Formula; Symmetry; Case; Theory; Calculated direct band gap [eV]; expt.
SnHfS3; Pnma; -2% uniaxial strain along [010]; HSEsol; 1.419; -
Li5Cl4Br; Immm; biaxially strained by +2.4% in the (010) plane; PBEsol; 5.390; -
molybdenum diselenide; -; two-dimensional (2D) nanosheet, ε_biax = +2% in plane; PBEsol; 1.388; -
WSeTe; P-3m1; under biaxial strain of +2% in the (0001) plane, other dimensions fixed; HSE06@PBE; 1.478; -
Mg2ZnO3; Immm; biaxially strained by -2.4% in the (010) plane; GW (G0W0@PBE); 5.814; -
witherite (BaCO3); Pnma; -; LDA; 4.354; -
silica; C2; [100], [010] shear strain component = +1.2%; PBE0@PBE; 8.307; unstrained SiO2 (P42/mnm): optical gap 8.75 eV (single crystal, 290 K, optical absorption threshold)
CsKPdBr4; Pmmm; -; PBE; 1.304; -
RbCl; Pm-3m; -1% biaxial strain in the (110) plane; GW (G0W0@LDA); 7.863; unstrained RbCl (Fm-3m): band gap 8.29 eV
Mo2SSe2Te; P3m1; biaxially strained by +1.5% in the (0001) plane; PBEsol; 1.278; -
Cd3Ga2SnO8; Cm; -; PBE+D3(BJ); 0.615; -
CaSrTi2O6; Pmm2; -1.5% biaxial strain in the (001) plane; r2SCANh; 4.012; -
cubic antiperovskite Na3OCl; -; same cell size and shape as Na3OBr; HSE06@PBE; 3.415; -
InGa4P3As2; R3m; -; AM05; 0.732; -
Mg6SSe5; Cm; -; PBE0; 4.274; -
hafnium titanate; I-4m2; biaxially strained by -0.75% in the (001) plane; LDA; 2.440; -